Computed values

When hexagonal thallium bismuth selenide [P6<sub>3</sub>/mmc, No. 194] is calculated with r²SCAN+rVV10, the E<sub>f</sub> is -0.50 eV atom⁻¹.
When orthorhombic sodium lithium manganese oxide (NaLiMnO<sub>2</sub>) [Amm2, No. 38] is calculated with DFT (PBEsol), the magnetic moment per atom is 0.00 μB/atom.
We ran r2SCAN meta-GGA on orthorhombic LiNiO<sub>4</sub>Sb [Imma, No. 74] and found that its magnetic moment per atom is 0.00 μB/atom.
We ran r²SCANh on monoclinic thallium strontium tantalum oxide (TlSr<sub>2</sub>TaO<sub>6</sub>) [C2/m, No. 12] and found that its magnetic moment per atom is 0.00 μB/atom.
When orthorhombic AsGa<sub>2</sub>Sb [Pmc2<sub>1</sub>, No. 26] is calculated with r²SCAN+rVV10, the magnetic moment per atom is 0.00 μB/atom.
When Sn2SiO4 [C2/c] is calculated with r²SCAN+U, the magnetic moment per atom is 0.00 μB/atom.
When ThNBr [P4/nmm] is calculated with r²SCAN+rVV10, the E<sub>f</sub> is -2.27 eV atom⁻¹.
We ran r²SCAN+rVV10 on TmBi2O4Br [P4/mmm] (remark: 4f moments left out) and found that its magnetic moment per atom is 0.00 μB/atom.
We ran r2SCAN meta-GGA on CoGa2 [P4/mmm] and found that its largest atomic magnetic moment is 0.07 Bohr magnetons, its saturation magnetization is 0.02 T and its magnitude of the spin polarisation of the Fermi-level density of states is 4 %.
We ran r²SCAN+U on CoInO3 [P63mc] and found that its largest atomic magnetic moment is 1.78 Bohr magnetons, its saturation magnetization is 0.00 T and its E(lowest non-FM order) − E(FM) is -11 meV per magnetic atom.
We ran r²SCAN+U on monoclinic Br<sub>2</sub>FeI<sub>4</sub>Th [C2/m, No. 12] and found that its ρ is 4.16 g/cm3 and its signed distance to the hull of all other phases (positive above) is 56 meV/atom.
When tetragonal magnesium cadmium antimonide (Mg<sub>2</sub>CdSb<sub>2</sub>) [P-4m2, No. 115] is calculated with r2SCAN meta-GGA, the ρ is 4.58 g/cm3 and the cohesive energy is 2.29 eV atom⁻¹.
When monoclinic Cl<sub>2</sub>IO<sub>3</sub>Y<sub>3</sub> [C2/m, No. 12] is calculated with r²SCAN+rVV10, the signed distance to the hull of all other phases (positive above) is 25 meV/atom.
We ran r²SCAN+rVV10 on orthorhombic CsNO<sub>3</sub>Si<sub>2</sub> [Imma, No. 74] and found that its magnetic moment per atom is 0.00 μB/atom.
When hexagonal niobium sulfide (Nb<sub>3</sub>S<sub>4</sub>) [P6<sub>3</sub>/m, No. 176] is calculated with r²SCAN+rVV10, the magnetic moment per atom is 0.00 μB/atom.
When rhombohedral intermetallic Ca<sub>2</sub>Ni<sub>17</sub> [R-3m, No. 166] is calculated with r2SCAN meta-GGA, the ρ is 7.62 g/cm3, the signed distance to the hull of all other phases (positive above) is 14 meV/atom, the cohesive energy is 4.42 eV atom⁻¹ and the density of states at the Fermi level is 0.94 per eV per atom.
We ran r2SCAN meta-GGA on Mn6FeIrGe [Pmn21] and found that its E<sub>f</sub> is -0.16 eV atom⁻¹.
We ran r2SCAN meta-GGA on monoclinic cobalt iridium germanide (CoIrGe<sub>2</sub>) [P2<sub>1</sub>/m, No. 11] and found that its magnetic moment per atom is 0.00 μB/atom.
We ran a Pourbaix diagram (r²SCAN, with tabulated energies of ions and oxides) on Cs5Cu4O9 [Immm] (pH: 7) and found that its thermodynamic driving force for aqueous decomposition at pH 7 and a potential of 1.23 V is 0.45 eV atom⁻¹, its fraction of non-O, non-H atoms dissolved or released as gas at pH 7 and 1.23 V is 56 % and its volume of oxygen-bearing solid decomposition products relative to the original volume at 1.23 V and pH 7 is 0.2.
We ran r2SCAN meta-GGA on tetragonal lithium cobalt arsenide (Li<sub>5</sub>Co<sub>3</sub>As<sub>4</sub>) [P-42m, No. 111] and found that its E<sub>f</sub> is -0.48 eV atom⁻¹.
When perovskite SrHfS3 [Pnma] is calculated with r²SCAN+rVV10, the shear modulus is 44 GPa and the E is 112 GPa.
When TlMnCrO4 [Pmmn] is calculated with r²SCAN+rVV10, the shear modulus is 34 GPa and the E is 90 GPa.
When rhombohedral sodium magnesium arsenide (NaMg<sub>4</sub>As<sub>3</sub>) [R-3m, No. 166] is calculated with r2SCAN meta-GGA, the ρ is 3.09 g/cm3, the signed distance to the hull of all other phases (positive above) is 24 meV/atom and the cohesive energy is 2.84 eV atom⁻¹.
When rhombohedral intermetallic CaRuCuGa [R3m, No. 160] is calculated with r2SCAN meta-GGA, the E<sub>f</sub> is -0.16 eV atom⁻¹.
When orthorhombic CrITe<sub>2</sub>V [Pnma, No. 62] is calculated with r²SCAN+rVV10, the ρ is 5.88 g/cm3, the signed distance to the hull of all other phases (positive above) is 81 meV/atom and the cohesive energy is 3.56 eV atom⁻¹.
We ran r2SCAN meta-GGA on KNpO3 [Pm-3m] and found that its E<sub>f</sub> is -2.97 eV atom⁻¹.
We ran r²SCAN+D4 on SiI3F5 [Cm] and found that its magnetic moment per atom is 0.00 μB/atom.
When orthorhombic intermetallic GdPt<sub>2</sub> [Imma, No. 74] is calculated with r2SCAN meta-GGA, the largest atomic magnetic moment is 7.04 Bohr magnetons, the saturation magnetization is 1.35 T, the magnitude of the spin polarisation of the Fermi-level density of states is 10 % and the E(lowest non-FM order) − E(FM) is 3 meV per magnetic atom. In the lab, GdPt2 (Fd-3m) shows a saturation moment per atom of 2.26 μB.
When orthorhombic Hf<sub>2</sub>SSe<sub>5</sub>Sn<sub>2</sub> [Pmn2<sub>1</sub>, No. 31] is calculated with HSE06+D3, the mean atomic volume is 24.7 Å³ per atom.
We ran DFT (PBE) on hexagonal intermetallic LuPtAl [P-62m, No. 189] and found that its mean atomic volume is 19.1 Å³ per atom.
When trigonal nickel beryllium silicide (Ni<sub>3</sub>Be<sub>5</sub>Si) [P3m1, No. 156] is calculated with DFT (PBE), the incompressibility is 166 GPa.
We ran r²SCANh on monoclinic barium iron titanium oxide (Ba<sub>4</sub>Fe<sub>3</sub>TiO<sub>12</sub>) [Cm, No. 8] and found that its magnetic moment per atom is 0.00 μB/atom.